Computed values

According to PBEsol, Ba2FeNbO6 [P4/mmm, no. 123] (remark: not the ground state) has a V/N of 13.1 Å3/atom.

At the GFN1-xTB (tight binding) level, ordered Ge0.25Si0.75 [C2/m, no. 12] (at p = 4 GPa) shows a V/N of 21.6 Å3/atom.

According to MACE-MPA-0 (machine-learned potential), CsCrP2Se7 [C2, no. 5] (-0.5% [100] uniaxial strain) has a V/N of 31.3 Å3/atom.

According to MACE-MPA-0+D3(BJ) (machine-learned potential), SiTeO4 [Cmmm, no. 65] has a V/N of 11.0 Å3/atom.

At the r2SCAN level, rock-salt MgO shows a V/N of 9.2 Å3/atom. As measured, MgO (Fm-3m) has a volume of 9.33 Å³/atom (298 K, diffraction).

According to RPBE+U+SOC, HgTe [F-43m, no. 216] has a V/N of 38.4 Å3/atom. Experiment gives it a volume of 33.50 Å³/atom (diffraction).

At the PET-OMat-S (machine-learned potential) level, Ta2WMo2 [Fmmm, no. 69] (biaxial ε∥ = +3%, (001) plane) shows a V/N of 17.3 Å3/atom.

At the PET-OMAD-S (machine-learned potential) level, Bi5Sb3 [R3m, no. 160] (+0.8% [11-20] uniaxial strain) shows a V/N of 32.9 Å3/atom.

According to PBEsol, ordered In0.5Ga1.5BiN3 [P31m, no. 157] has a V/N of 14.7 Å3/atom.

According to GFN1-xTB (tight binding), zinc-blende AlAs [F-43m] (-1% biaxial strain in the (111) plane) has a V/N of 21.4 Å3/atom. In experiments on unstrained AlAs (F-43m), the volume is 22.67 Å³/atom (diffraction).

According to PBEsol, ordered Ta0.5Nb0.5P [Imm2, no. 44] (biaxial ε∥ = +0.5%, (010) plane) has a V/N of 15.7 Å3/atom.

According to PBE, ordered Mg0.5Zn0.5O [P-4m2, no. 115] has a V/N of 12.3 Å3/atom.

At the LAK level, diamond-structure Pb [Fd-3m, no. 227] shows a V/N of 46.5 Å3/atom. Measurements on Pb (Fm-3m) find a volume of 30.33 Å³/atom (diffraction).

At the SCAN level, Fe3CoB4 [Imm2, no. 44] (+0.5% [100] uniaxial strain) shows a V/N of 7.8 Å3/atom.

At the EAM (force field) level, Au5Ag [P2/m, no. 10] (biaxial ε∥ = -1.2%, (001) plane) shows a V/N of 16.7 Å3/atom.

At the PBEsol level, AgNbO3 [Pm-3m, no. 221] shows a V/N of 12.3 Å3/atom. When AgNbO3 (Pbcm) is measured, the volume is 12.15 Å³/atom (292 K, diffraction).